Sn2Li (#123), compare: mixture by PBEsol against the same mixture → energy in PBEsol above the mixture of its competing phases 0.0 meV per atom
BiNbO4 (Cc) by r2SCAN+rVV10 → net moment 0.00 μB per atom
AlNaO2 (#61) by DFT (r2SCAN) (remark: without LO-TO splitting) → top optical phonon 901 cm⁻¹
AlPO4 (#9) by r2SCAN+rVV10 → lowest optical vibration at Γ 27 cm⁻¹, highest vibration at Γ, with the longitudinal shift 1244 cm⁻¹
CuS (#166) by r2SCAN+rVV10 → density 4.66 g/cm³, energy above competing phases 19 meV/atom, cohesive energy 3.88 eV/atom, states at Fermi level 0.36 per eV per atom [experiment: CuS (P63/mmc): density 4.6 g/cm³ (288 to 298 K), cohesive energy 670.2 kJ/mol, or 3.473 eV per atom (298 K)]
In2ZnS4 (#11) by hybrid DFT (HSE06) → calculated least direct gap 2.48 eV [experiment: In2ZnS4 (hexagonal, P63mc): band gap 2.5 eV (powder, 300 K, UV-Vis diffuse reflectance)]
Be2Rb2O3 (#71) by r2SCAN+rVV10 → calculated band gap 3.31 eV
GaNaK2H6 (#225) by DFT (r2SCAN) → net moment 0.00 μB per atom